Computed values

Q: What does PET-OMat-S (machine-learned potential) give for BaSr₂CaSeS₃ [Pm]?
A: The E_f is -2.06 eV per atom.

Task: estimate the r2SCAN+rVV10 result for HfPdAgCd [F4̄3m].
Answer: E_f -0.31 eV per atom

Q: What does r2SCAN+rVV10 give for W₃Te₂S₄ [P1]?
A: The E_f is -0.67 eV per atom.

Q: What does hybrid DFT (HSE06) give for PbCaF₄ [I4₁/amd]?
A: The E_f is -3.22 eV per atom.

Q: What does DFT (PBEsol) give for copper germanium telluride [P31m]?
A: The E_f is 0.00 eV per atom.
As measured, Cu2GeTe3 (phase not stated) has a formation enthalpy of -92 kJ/mol, or -0.159 eV/atom (298 K, EMF).

Q: What does optB86b-vdW give for Al₃BP₄ [P4̄m2] (remark: doubtful: it includes the strain energy of another functional's geometry)?
A: The E_f is -0.42 eV per atom.

Q: What does rVV10 give for BiInSb2Te6 [Imm2] (remark: doubtful: it includes the strain energy of another functional's geometry)?
A: The E_f is -0.08 eV per atom.

Task: estimate the hybrid DFT (HSE06) result for Be₂Ge₂PAs₃ [C2].
Answer: E_f -0.28 eV per atom

Task: estimate the rSCAN result for BaCuAs [P6̄m2].
Answer: E_f -0.87 eV per atom

Q: What does PET-MAD-S 1.6 (machine-learned potential) give for KLaPo₂ [P6₃/mmc]?
A: The E_f is -1.54 eV per atom.

Task: estimate the r2SCAN+D3(BJ)-ATM result for 2H-copper(I) gallium oxide.
Answer: E_f -1.52 eV per atom

Q: What does AM05 give for Ag₂Au [I4/mmm]?
A: The E_f is -0.04 eV per atom.

Q: What does PET-MAD-S 1.6+D3(BJ) (machine-learned potential) give for Ca₃MgPSbI₂ [Pm]?
A: The E_f is -1.49 eV per atom.

Q: What does hybrid DFT (HSE06) give for Ti₃V₂CrN₆ [C2/m]?
A: The E_f is -1.46 eV per atom.

Task: estimate the DFT (PBEsol) result for Rb₂Mg₃GeP₄ [C222].
Answer: E_f -0.52 eV per atom

Q: What does PET-OMAD-S (machine-learned potential) give for Hf₂W₃ [R3̄m]?
A: The E_f is 0.08 eV per atom.

Q: What does hybrid DFT (HSE06) give for Mg₂STe [P3m1] (remark: doubtful: it includes the strain energy of another functional's geometry)?
A: The E_f is -1.23 eV per atom.

Q: What does r2SCAN-L give for Sc₃Bi₂Se [Immm]?
A: The E_f is -1.03 eV per atom.

Task: estimate the AM05 result for HfTaNb [I4mm].
Answer: E_f 0.06 eV per atom

Task: estimate the DFT (PBEsol) result for ZnTlAlSeTe₃ [P1].
Answer: E_f -0.33 eV per atom

Q: What does hybrid DFT (HSE06) give for CdSb₂ [I4₁22] (remark: doubtful: it includes the strain energy of another functional's geometry)?
A: The E_f is -0.06 eV per atom.

Task: estimate the hybrid DFT (HSE06) result for HfCu₂ [P6/mmm] (remark: doubtful: it includes the strain energy of another functional's geometry).
Answer: E_f -0.06 eV per atom

Task: estimate the rVV10 result for Zn2Al [C2/m] (remark: doubtful: it includes the strain energy of another functional's geometry).
Answer: E_f 0.04 eV per atom

Task: estimate the SCAN result for AlPS₂TeSe [P1] (remark: doubtful: it includes the strain energy of another functional's geometry).
Answer: E_f -0.47 eV per atom

Q: What does DFT (r2SCAN) give for zinc carbodiimide [R3̄m]?
A: The E_f is -0.12 eV per atom.

Task: estimate the hybrid DFT (HSE06) result for In₂GaSb₃ [I4̄m2] (remark: doubtful: it includes the strain energy of another functional's geometry).
Answer: E_f -0.22 eV per atom

Task: estimate the DFT (r2SCAN) result for Na3PSe4 [Pmn21].
Answer: E_f -0.84 eV per atom

Q: What does TM give for dititanium nitride [P3̄m1]?
A: The E_f is -1.36 eV per atom.
In experiments on Ti2N (P42/mnm), the formation enthalpy is -397.4 kJ/mol (handbook value quoted as experimental).

Q: What does DFT (LDA) give for La₂AgNiSb₂ [P6̄m2] (remark: doubtful: it includes the strain energy of another functional's geometry)?
A: The E_f is -0.78 eV per atom.

Q: What does PBEsol+D3(BJ) give for AsTeBr [P6₃mc]?
A: The E_f is -0.37 eV per atom.

Q: What does PET-OMat-S (machine-learned potential) give for CuAl7 [C2/m]?
A: The E_f is -0.01 eV per atom.

Task: estimate the SevenNet-0 (machine-learned potential) result for PbGe₃Sn₂S₂Se₄ [Amm2].
Answer: E_f -0.33 eV per atom